Ag3Sn4SiP6 in I-42m, temperature: 900, bands: hse06, carriers: electrons, doping: 19 / r2SCAN's bands fitted to HSE06's (with spin-orbit coupling) / HSE06 band gap of the underlying bands, including spin–orbit coupling 0.67 eV
Li3Sr2NbP4 in P-3m1 / r2SCAN / B_0 46 GPa
CuBe in P2_13 / r2SCAN / V/N 9.8 Å3/atom; vs experimental value: CuBe (Pm-3m): volume 9.82 Å³/atom (diffraction)
Ti2Nb in P-3m1 / r2SCAN+rVV10 / enthalpy of formation 0.07 eV atom⁻¹
Sr5Ca4MgTe10 in R-3m / r2SCAN / mass per unit volume 4.58 g cm⁻³ / E_hull (compound itself excluded from the hull) 26 meV/atom / cohesive energy of the solid 3.96 eV atom⁻¹
NaLa2BiSeS in P-3m1 / r2SCAN with the gap of HSE06, with independent particles / 248 nm k value of the film 1.54 / n_film(248 nm) 2.77
GaAl7N8 in Cm / r2SCAN / lattice thermal conductivity along the most conductive direction at room temperature (BTE, r2SCAN) 147.10 W/(m·K)
Na3MnF6 in P2_1/c / r2SCAN+U / B_0 52 GPa
Ta3W2B (010) surface in Cmcm / r2SCAN / surface energy σ 3.02 J m⁻²
AgPa3N4S2 in R3m / HSE06 / enthalpy of formation -1.75 eV atom⁻¹
In3S4 in C2/m / r2SCAN / V/N 22.8 Å3/atom; vs experimental value: In3S4 (Fd-3m): volume 22.02 Å³/atom (diffraction)
SmOBr in P4/nmm / r2SCAN+rVV10 / shear modulus μ 29 GPa / Young modulus 70 GPa
V2O5 in I4/mmm / derived from perturbation theory for the dielectric response (r2SCAN) / largest principal Born effective charge of V 15.04 e / greatest of the three principal refractive indices 3.18
InSiSe in R-3m / r2SCAN / enthalpy of formation -0.41 eV atom⁻¹
β-As2Te3 / r2SCAN+D4 / B_0 31 GPa; vs experimental value: bulk modulus 37 GPa (295 K, synchrotron powder XRD in a diamond anvil cell)
RuIr2ZnGa2Ge2 in Pnn2, temperature: 300 / HSE06 / fraction of the scattering of heat-carrying phonons arising from four-phonon (4ph) processes in an HSE06 Boltzmann transport calculation at room temperature 7.6 % / phonon MFP at 50% of cumulative κ_L at room temperature from the HSE06 Boltzmann transport equation 29.2 nm